DFT results

Within GGA-PBEsol, RbScSe₂ (rubidium scandium selenide) in P3̄m1, No. 164 is found to have a mean electron effective mass of 0.68 electron masses. Within GGA-PBEsol, Al₆NP₂As₃ in P3m1, No. 156 is found to have a bulk modulus of 85 GPa. Hg₅SSe₃Te in R3m, No. 160 was studied in GGA-PBEsol (remark: metallic, and in good metals electrons carry most of the heat; the lattice part leaves out scattering by electrons, so may be too high), where its lowest optical phonon at the zone centre (negative if imaginary) equals 15.33 cm⁻¹, its mean lattice thermal conductivity at 300 K equals 0.626 W/(m K), its lattice thermal conductivity across the c axis at 300 K equals 0.660 W/(m K) and its mean lattice thermal conductivity at 300 K with a single isotope of each element equals 0.627 W/(m K). BaPt₂As (barium platinum arsenide) in I4̄2d, No. 122 (uniaxially strained by -2% along [110]) was studied in GGA-PBEsol (remark: doubtful), where its density of states within about 0.2 eV of the Fermi level equals 0.322 states/eV per atom. AuCuAl₂Te₄ (gold copper aluminum telluride) in I4̄2m, No. 121 was studied in GGA-PBEsol, where its formation energy equals -0.25 eV per atom. TeSe2 in C2/m (-3% biaxial strain in the (100) plane) was studied in PBE0, where its calculated smallest direct gap equals 2.022 eV. Within DFT-LDA, Ba2ZnO3 in Immm is found to have a volume of 16.7 Å³ per atom. In experiments on Ba2ZnO3 (C2/c), the volume is 17.36 Å³/atom (diffraction). Within GGA-PBEsol, NaCuSe (sodium copper selenide) in P6̄m2, No. 187 (remark: without LO-TO splitting) is found to have a highest zone-center phonon frequency of 217 cm⁻¹.